| crystal | symmetry | system | functional | mean atomic volume [Å^3/atom] | experimental value |
|---|---|---|---|---|---|
| Ni$_3$Sb$_2$PCl | C2 | - | PBEsol | 16.5 | - |
| Na$_2$AlBC$_2$ | P$\bar{6}$m2 | under 6 GPa pressure | LAK | 11.6 | - |
| NbTa$_5$IrPt | Pmm2 | biaxial ε$_∥$ = +1%, (100) plane | PET-MAD-S 1.6 (machine-learned potential) | 17.1 | - |
| YCo4C | P6/mmm | - | PBE | 12.1 | - |
| ScIn3N4 | P3m1 | - | PET-MAD-S 1.6 (machine-learned potential) | 15.3 | - |
| rock-salt InN | Fm-3m | - | revPBE | 13.3 | InN (P63mc): volume 15.39 Å³/atom (diffraction) |
| wolfram | - | - | r²SCAN | 16.0 | volume 15.85 Å³/atom (298 K, diffraction) |
| niobium monophosphide | P$\bar{6}$m2 | biaxial ε$_∥$ = +0.5%, (0001) plane | PET-OMAD-S (machine-learned potential) | 15.6 | - |
| FeNiB$_2$ | I$\bar{4}$m2 | biaxial ε$_∥$ = -1.2%, (001) plane | PET-OMat-S (machine-learned potential) | 7.9 | - |
| Sr2Nb2O7 | Cmc21 | -0.5% biaxial strain in the (100) plane | r²SCAN | 13.8 | unstrained Sr2Nb2O7 (Cmc21): volume 13.58 Å³/atom (diffraction) |
| Ruddlesden-Popper Sr$_2$ZrO$_4$ | - | - | PBE | 16.0 | - |
| Sr$_2$TiIrS$_6$ | I4/m | - | PBE | 20.9 | - |